Calculated properties

* CeCuSi (#194): DFT (PBEsol) average DOS within approximately ±0.2 eV of the Fermi level 2.114 states/eV per atom, spin polarization ratio near the Fermi energy 61.03 %, maximum local spin moment 0.616 Bohr magnetons; vs measured: ordered moment 1.25 μB (polycrystal, for Ce, 2.5 K, neutron powder diffraction)
* W2SnSeS4Te (Cm): r2SCAN+rVV10 hole effective mass (harmonic mean over directions) 0.504 m_e, formation energy referenced to the Cm phases of W2SnS5Te and W2SnSe5Te 15.05 meV/atom
* ScInSe2 (#38): r2SCAN meta-GGA compression modulus 52 GPa
* germanium disulfide (#43), +1.5% shear strain between [001] and [010]: r2SCAN meta-GGA lowest zone-centre optic mode frequency (negative when imaginary) 35.50 1/cm, ε∞ (isotropic average) 4.268, n_avg (long-wavelength limit, mean over directions) 2.066; vs measured: unstrained GeS2 (orthorhombic, Fdd2): refractive index 2.25 (single crystal, least principal value, yellow light)